| crystal | space group | case | functional | result | experiment |
|---|---|---|---|---|---|
| Na4Ba3N | P63/m | - | r2SCAN meta-GGA | E_form -0.2 eV per atom | - |
| spinel CdCr₂O₄ | Fd3̄m | - | r²SCAN+U | largest local moment 2.50 μB; magnetisation μ_0M 0.87 T; energetic preference for ferromagnetism over the lowest-lying alternative ordering 2 meV per magnetic atom | - |
| LiSr₂ReO₆ | P2₁/c | - | r2SCAN meta-GGA | cell volume per atom 12 Å^3/atom | - |
| EuZr(BO₃)₂ | P2₁/m | - | r2SCAN meta-GGA | cell volume per atom 11 Å^3/atom | - |
| ordered BaMg₁.₅Cd₀.₅Sb₂ | C222 | - | r²SCAN+rVV10 | theoretical density 5.16 g cm⁻³; decomposition energy (negative if stable) 38 meV/atom; cohesive energy 3.09 eV per atom | - |
| Na₂MnSiO₄ | Pc | - | r²SCAN+U | theoretical density 3.06 g cm⁻³; decomposition energy (negative if stable) -14 meV/atom | - |
| KVCl₃ | P1̄ | - | r²SCAN+U | theoretical density 2.56 g cm⁻³; decomposition energy (negative if stable) -13 meV/atom | - |
| ordered Cs₀.₂₅K₀.₇₅Au | Pmm2 | without spin polarization | r2SCAN meta-GGA | cell volume per atom 34 Å^3/atom | - |
| Y₆UO₁₂ | R3̄ | - | r2SCAN meta-GGA | magnetic moment 0.0 μ_B/atom | - |
| Ca2PtAu | Fm-3m | compare: structure | PBE against the same structure | PBE energy above the lower-lying structure in the trial's report 31 meV/atom | - |
| Ag2PdF6 | P-3m1 | - | r²SCAN+rVV10 | magnetic moment 0.0 μ_B/atom | - |
| Hf₂Ag₇ | I4/mmm | - | r2SCAN meta-GGA | magnetic moment 0.0 μ_B/atom | - |
| Y₂Se₃ | Pnma | without spin polarization | r2SCAN meta-GGA | cell volume per atom 25 Å^3/atom | - |
| Li3B5O9 | C2 | - | r2SCAN meta-GGA | cell volume per atom 12 Å^3/atom | - |
| Zr₂InH | I4/mcm | - | r2SCAN meta-GGA | shear modulus 65 GPa; Young's modulus of elasticity 165 GPa | - |
| CoNi₃B₂ | Fmm2 | - | r2SCAN meta-GGA | theoretical density 8.30 g cm⁻³; decomposition energy (negative if stable) 21 meV/atom; cohesive energy 5.42 eV per atom; density of states at the Fermi level 0.49 per eV per atom | - |
| La₂CdAl₃ | Pmm2 | - | r2SCAN meta-GGA | cell volume per atom 25 Å^3/atom | - |
| CsTlSn₂Se₆ | P1 | - | HSEsol | computed bandgap 1.7 eV | - |
| Li₂Hf₃O₇ | P2₁/m | - | HSE06 hybrid DFT | magnetic moment 0.0 μ_B/atom | - |
| RhPtZn₂ | Fm3̄m | - | r2SCAN meta-GGA | magnetic moment 0.0 μ_B/atom | - |
| Au2InGa | P63/mmc | - | r2SCAN meta-GGA | E_form -0.2 eV per atom | - |
| (H₃O)Cl₃·H₂O | Cm | - | r2SCAN meta-GGA | magnetic moment 0.0 μ_B/atom | - |
| Zr3Mo2Ga3B | P63/mcm | - | r2SCAN meta-GGA | magnetic moment 0.0 μ_B/atom | - |
| Nb₂In₂Pb₁₃S₃ | P6̄m2 | - | r2SCAN meta-GGA | E_form -0.3 eV per atom | - |
| Ba₂FeO₃Br | P4/nmm | - | r²SCAN+U+rVV10 | E_form -2.5 eV per atom | - |
| Tl₅Co₂Cl₁₀ | P2 | - | r²SCAN+U | computed minimum direct energy gap 0.83 eV | - |
| FeIr | P4/mmm | - | GGA-PBE | theoretical density 15.58 g cm⁻³; cohesive energy 6.23 eV per atom; density of states at the Fermi level 0.88 per eV per atom | - |
| spinel LiMn₂O₄ | - | - | r2SCAN meta-GGA | cell volume per atom 9 Å^3/atom | volume = 9.98 Å³/atom (diffraction) |
| AlBO₃ | C2/c | - | r2SCAN meta-GGA | bulk modulus 233 GPa | AlBO3 (R-3c): bulk modulus = 207.2 GPa (synchrotron powder XRD in a diamond anvil cell at room temperature) |
| Gd₂Th₃C | R3̄m | - | r2SCAN meta-GGA | bulk modulus 45 GPa | - |
| MgSnO₃ | R3c | - | r2SCAN meta-GGA | shear modulus 99 GPa; Young's modulus of elasticity 250 GPa | - |
| FeC₂N₄H₂ | Pnnm | - | r2SCAN meta-GGA | E_form 0.0 eV per atom | - |